DFT results

- lithium hexafluoroniobate in R3̄: DFT (PBE) ρ 2.884 g/cm^3, average nearest-neighbor distance 1.933 angstrom, lattice constant a 5.572 angstrom, c-axis lattice parameter 13.74 angstrom, average nearest-neighbor distance at the 6-coordinate Nb site 1.916 angstrom [measured: a = 5.318, c = 13.586 Å (299 K, synchrotron powder XRD)]
- SnSi2O6 in C222: r2SCAN+rVV10 electron band mass 0.61 m_0
- ordered InP₀.₅As₀.₅ in R3m, +1.5% equibiaxial strain in (0001): GFN1-xTB (tight binding) average volume per atom 27.7 Å³/atom
- Pb₃CdSeTe₃ in P4/mmm, at the lattice parameters of CdHg₃SeTe₃: DFT (PBEsol) (remark: doubtful) D(E) averaged from about 0.2 eV below to about 0.2 eV above E_F 0.069 states/eV per atom
- NbZrN₂ in P6̄: SevenNet-l3i5 (machine-learned potential) modulus of rigidity (Hill average) 105.5 GPa, Young's modulus (Voigt–Reuss–Hill average) 278.4 GPa, C11 390.6 GPa, C12 243.8 GPa, C13 133.7 GPa, C33 514.6 GPa
- Sc₂Se₂Te, nanosheet, biaxial in-plane strain ε = +1.5%: GLLB-SC electron band mass 0.59 m_0
- zinc-blende indium monophosphide, +1.5% equibiaxial strain in (001): PBE+D3(BJ) average volume per atom 26.1 Å³/atom [measured: unstrained InP (F-43m): volume 25.27 Å³/atom (diffraction)]
- SnZnPbSe₄ in I4̄, under uniaxial strain of +2% in the [001] direction: r2SCAN+rVV10 calculated band gap 0.88 eV